r2SCAN run on HfZr3CN3 (Amm2), Pb substituting for Hf, 1 in 4 finished: electronic DOS in a window of about ±0.4 eV centered on the Fermi energy = 0.263 states/eV per atom
LDA run on MoN (P6_3/mmc, #194) finished: electronic DOS in a window of about ±0.4 eV centered on the Fermi energy = 0.447 states/eV per atom
LDA run on Si2CGe (P-4m2), P substituting for Ge, 1 in 8 finished: electronic DOS in a window of about ±0.4 eV centered on the Fermi energy = 0.130 states/eV per atom
PBEsol run on CdSnP2 (R3m, #160) (remark: doubtful: the average over energy may be far from the value at the Fermi level itself, and can even change the other way) finished: electronic DOS in a window of about ±0.4 eV centered on the Fermi energy = 0.159 states/eV per atom
PBE run on ZrSeTe, Y substituting for Zr in a sheet, 25% Y (remark: doubtful) finished: electronic DOS in a window of about ±0.4 eV centered on the Fermi energy = 0.226 states/eV per atom
PBE run on HfZr2NbN4 (P-6m2, #187), O(N) (next to 3 Nb and 3 Zr), 1 in 16 finished: electronic DOS in a window of about ±0.4 eV centered on the Fermi energy = 0.331 states/eV per atom
PBE run on PdCrO2 (C2/m, #12) finished: electronic DOS in a window of about ±0.4 eV centered on the Fermi energy = 0.269 states/eV per atom, largest atomic spin magnetic moment = 2.373 μ_B [measured: PdCrO2 (R-3m): ordered moment 2.2 μB (for Cr, at 2 K, by neutron diffraction, on a single crystal)]
LDA run on Sn2Ge3 (Cm, #8), As(Ge) (site 6 of 6), 1 in 18 finished: electronic DOS in a window of about ±0.4 eV centered on the Fermi energy = 0.120 states/eV per atom
PBEsol run on Si6C5Ge (Pmm2, #25) finished: electronic DOS in a window of about ±0.4 eV centered on the Fermi energy = 0.082 states/eV per atom
PW91 run on Fe3PdPt3Ni5 (Pmmm), Cu substituting for Ni (site 1 of 3), 20% Cu finished: electronic DOS in a window of about ±0.4 eV centered on the Fermi energy = 0.928 states/eV per atom, DOS spin polarization near E_F = -51.22 %, total magnetization of the cell = 12.89 μ_B, largest atomic spin magnetic moment = 3.048 μ_B
GFN1-xTB (tight binding) run on TiMoSSe3 (P3m1, #156), P(Se) (site 1 of 3), 1 in 12 (remark: doubtful: it relaxed to a cell whose proportions differ from the given one's by over 8%) finished: electronic DOS in a window of about ±0.4 eV centered on the Fermi energy = 0.467 states/eV per atom
rev-vdW-DF2 run on HfTi3S8 (P-3m1, #164) finished: electronic DOS in a window of about ±0.4 eV centered on the Fermi energy = 0.168 states/eV per atom, energy relative to the composition-weighted average of HfS2 and TiS2 in their P-3m1 forms = 10.42 meV/atom
PBE run on TiTaC2 (R-3m, #166) finished: electronic DOS in a window of about ±0.4 eV centered on the Fermi energy = 0.291 states/eV per atom
LDA+SOC run on AgAl (P-6m2, #187), Si(Al), under -0.8% of biaxial strain in the (0001) plane, 12.5% Si finished: electronic DOS in a window of about ±0.4 eV centered on the Fermi energy = 0.270 states/eV per atom
LDA (VWN) run on Hf2Ti2AlN3 (P6_3/mmc, #194) finished: electronic DOS in a window of about ±0.4 eV centered on the Fermi energy = 0.280 states/eV per atom
PW91 run on WReO6 (P4/mmm, #123), neutral W(Re), 32-atom cell finished: electronic DOS in a window of about ±0.4 eV centered on the Fermi energy = 0.135 states/eV per atom
PBEsol run on In2Al2As3N (P3m1) finished: electronic DOS in a window of about ±0.4 eV centered on the Fermi energy = 0.080 states/eV per atom
PBE run on Al2Cu (P-3m1) finished: electronic DOS in a window of about ±0.4 eV centered on the Fermi energy = 0.261 states/eV per atom
PBE+D3(BJ) run on SrGa2Al2 (Imm2, #44), neutral V(Ga) (5-fold site), 25-atom cell finished: electronic DOS in a window of about ±0.4 eV centered on the Fermi energy = 0.318 states/eV per atom
PBEsol run on HfZr2TiN4 (I4/mmm, #139), neutral Ti(Hf), 32-atom cell finished: electronic DOS in a window of about ±0.4 eV centered on the Fermi energy = 0.384 states/eV per atom
WC run on TiIrSi2 (P2_1/m, #11) finished: electronic DOS in a window of about ±0.4 eV centered on the Fermi energy = 0.550 states/eV per atom
PBE+rVV10L run on PtIrSi2 (Pmn21) finished: electronic DOS in a window of about ±0.4 eV centered on the Fermi energy = 0.148 states/eV per atom
r2SCAN run on Ti2Cd (I4/mmm), neutral Cd vacancy, 27-atom cell finished: electronic DOS in a window of about ±0.4 eV centered on the Fermi energy = 0.719 states/eV per atom
PBE run on SrNi2As2 (Fmmm, #69) finished: electronic DOS in a window of about ±0.4 eV centered on the Fermi energy = 0.649 states/eV per atom